Simulation summary

compound & space group & case & method & result & experimental value \\
\hline
KBeSbF6 & P21, monoclinic & - & DFT (r2SCAN) & ΔEf -2.96 eV per atom & - \\
Ba5Pb3 & I4/mcm, tetragonal & - & DFT (r2SCAN) & average volume per atom 45.4 Å3/atom & - \\
BaSrI3 & Cmc21 & - & r2SCAN+rVV10 & crystal density 4.74 g/cm3; cohesive energy 3.51 eV per atom & - \\
Eu(OH)Br2 & P21/m & - & DFT (r2SCAN) & calculated band-gap energy 0.00 eV & - \\
KNaHg2Cl6 & Pmn21 & - & r2SCAN+rVV10 & average volume per atom 26.0 Å3/atom & - \\
LuCd2NbO6 & R3 & - & hybrid DFT (HSE06) & net magnetization 0.00 μB/atom & - \\
As2O3 & C2, monoclinic & - & r2SCAN+D4 & crystal density 4.05 g/cm3 & As2O3 (arsenolite (cubic), Fd-3m): density 3.874 g/cm³ (273 K) \\
InAl3P4 & P-43m, cubic & - & HSEsol & net magnetization 0.00 μB/atom & - \\
Ti2Fe4SnSb & R-3m, rhombohedral & - & DFT (r2SCAN) & calculated band-gap energy 0.00 eV & - \\
NbVF6 & Fm-3m & - & hybrid DFT (HSE06) & calculated band-gap energy 1.84 eV & - \\
LiTaWO6 & Cmm2, orthorhombic & - & DFT (r2SCAN) & average volume per atom 11.5 Å3/atom & - \\
orthorhombic SrF2 & - & - & DFT (r2SCAN) & ΔEf -4.21 eV per atom & SrF2 (Fm-3m): formation enthalpy -1215 kJ/mol (298 K) \\
CuZnBeSe3 & Cc & - & hybrid DFT (HSE06) & calculated band-gap energy 0.00 eV & - \\
Mg3Be2Te5 & Cmc21, orthorhombic & - & hybrid DFT (HSE06) & calculated minimum vertical gap between the valence and conduction bands 3.54 eV & - \\
RbMgZrF7 & P21/m, monoclinic & - & DFT (r2SCAN) & crystal density 4.27 g/cm3; cohesive energy 5.21 eV per atom & - \\
TlBiFeO3Cl & P4/nmm, tetragonal & - & r2SCAN+U & average volume per atom 17.6 Å3/atom & - \\
BeIn2At4 & P21, monoclinic & gap: HSE06, wavelength: 589, thickness: 500 & PBE with spin-orbit coupling, by independent particles and with the shift to HSE06's gap & ion-clamped dielectric constant (independent-particle approximation, SOC included) 8.03 & - \\
C3H6S3 & Pmn21, orthorhombic & - & r2SCAN+D4 & ΔEf -0.06 eV per atom & - \\
Ba2GdUO6 & Fm-3m, cubic & - & r2SCAN+U & average volume per atom 17.1 Å3/atom & - \\
Nb3P & I-4, tetragonal & - & DFT (r2SCAN) & average volume per atom 16.5 Å3/atom & - \\
NiMo2O7 & P63/mmc, hexagonal & - & r2SCAN+U & average volume per atom 20.4 Å3/atom & - \\
MoO3 & P4/nmm, tetragonal & - & r2SCAN+rVV10 & ΔEf -2.05 eV per atom & MoO3 (orthorhombic, Pnma): formation enthalpy -745 kJ/mol (298 K) \\
Ba2SrZrO5 & Imm2 & - & hybrid DFT (HSE06) & average volume per atom 18.4 Å3/atom & - \\
Na2CrO4 & Fd-3m, cubic & - & DFT-PBE & average volume per atom 13.0 Å3/atom & Na2CrO4 (Cmcm): volume 13.84 Å³/atom (diffraction) \\
Pt2C2O2Cl3 & Cm & - & r2SCAN+D4 & net magnetization 0.00 μB/atom & - \\
Ca2C3 & Cmce, orthorhombic & - & DFT (r2SCAN) & crystal density 2.65 g/cm3; cohesive energy 5.68 eV per atom & - \\
LiNbCo2 & Fm-3m, cubic & - & DFT (r2SCAN) & crystal density 7.11 g/cm3; decomposition energy ΔEd (compound minus competing phases) 127 meV/atom; cohesive energy 4.30 eV per atom; DOS(EF) 0.34 per eV per atom & - \\
Cs2ZrSe3 & Cmcm & - & HSEsol & calculated minimum vertical gap between the valence and conduction bands 2.09 eV; crystal density 4.51 g/cm3 & - \\
CsCrF3 & I4/mcm & - & r2SCAN+rVV10 & crystal density 4.92 g/cm3; decomposition energy ΔEd (compound minus competing phases) 56 meV/atom; cohesive energy 4.36 eV per atom & - \\
Sr2MnMoO6 & R-3, rhombohedral & - & r2SCAN+U & average volume per atom 12.8 Å3/atom & Sr2MnMoO6 (P21/c): volume 12.81 Å³/atom (diffraction) \\
lepidocrocite (FeO(OH)) & Cmc21, orthorhombic & - & DFT-PBE & net magnetization 0.00 μB/atom & - \\
Nb2W3S2 & I4/mmm & - & r2SCAN+rVV10 & ΔEf -0.50 eV per atom & - \\